| Crystal | Symmetry | Case | Theory | Remark | Result | measured |
|---|---|---|---|---|---|---|
| NbRhGe | F-43m | - | r²SCAN | - | volume 17.5 Å³/atom | - |
| Ti2SiC | R3m | - | HSE06 | - | bulk modulus 178 GPa | - |
| ordered HgS0.5Se0.5 | R3m | - | LDA | - | volume 26.4 Å³/atom | - |
| Ge2As2Te5 | P-3m1 | -2.25% strain along the [11-20] axis, no transverse cell relaxation | HSE06 | doubtful | computed smallest direct gap 0.513 eV | - |
| SrCu4Ag | F-43m | - | revTPSS | - | computed band gap 0.00 eV | - |
| Li3HF2 | Immm | - | r²SCAN | - | density 2.066 g/cm³; mean distance to the nearest neighbour 1.992 Å; lattice constant a 2.824 Å; lattice constant b 4.006 Å; lattice constant c 8.500 Å; mean distance from the Li site to its 6 nearest neighbours 2.001 Å | - |
| Ga2O3 | Pbcn | [001] axis strained uniaxially by +1% | MACE-MPA-0 (machine-learned potential) | without LO-TO splitting | top optical phonon 670 cm-1 | Ga2O3 (C2/m): highest zone-centre phonon = 767 cm⁻¹ (at room temperature, by Raman scattering, on a single crystal) |
| Fe3Ge | Pm-3m | -2% uniaxial strain along [111] | BEEF-vdW | without LO-TO splitting | top optical phonon 286 cm-1 | - |
| Cs2InBiIBr5 | P1 | - | PET-OMat-S (machine-learned potential) | - | volume 44.4 Å³/atom | - |
| GaBNSb | Pmc2_1 | - | HSE12 | - | computed band gap 0.00 eV | - |
| Hf2CuAs4 | P-4m2 | - | r²SCAN | - | computed band gap 0.00 eV | - |
| Zr2TiNbGe2 | P-4m2 | - | rev-vdW-DF2 | - | volume 18.4 Å³/atom | - |
| Ca2Pd3Si | R-3m | - | HSE06 | - | lowest optical phonon at the zone centre (negative if imaginary) 78.17 cm⁻¹ | - |
| PdAg | Pmmn | - | r²SCAN | - | bulk modulus 141 GPa | - |
| Rb2LiIrBr6 | P-3m1 | (11-20) biaxial strain, ε = +2.4% | LDA | - | volume 28.0 Å³/atom | - |
| YCuAs | P-6m2 | - | PBEsol | - | energy of formation -0.95 eV/atom | - |